How well do first-principles methods describe InPO4·H2O (P-1)?

### Density
| source | value | notes |
|---|---|---|
| r2SCAN+rVV10 | 4.17 g/cm³ | calculated |
| hybrid DFT (HSE06) | 4.003 g/cm³ | calculated |
| DFT (PBE) | 3.89 g/cm³ | calculated |
| DFT (r2SCAN) | 4.07 g/cm³ | calculated |
| experiment | 4.088 g/cm³ | triclinic, calculated from X-ray cell |

### Volume
| source | value | notes |
|---|---|---|
| PET-MAD-S 1.6 (machine-learned potential) | 10.32 Å³/atom | calculated |
| r2SCAN+rVV10 | 10.09 Å³/atom | calculated |
| DFT (PBEsol) | 10.35 Å³/atom | calculated |
| DFT (r2SCAN) | 10.33 Å³/atom | calculated |
| hybrid DFT (HSE06) | 10.49 Å³/atom | calculated |
| the RPA on the volume (on r2SCAN's orbitals) | 10.19 Å³/atom | calculated |
| DFT (PBE) | 10.8 Å³/atom | calculated |
| experiment | 10.28 Å³/atom | diffraction |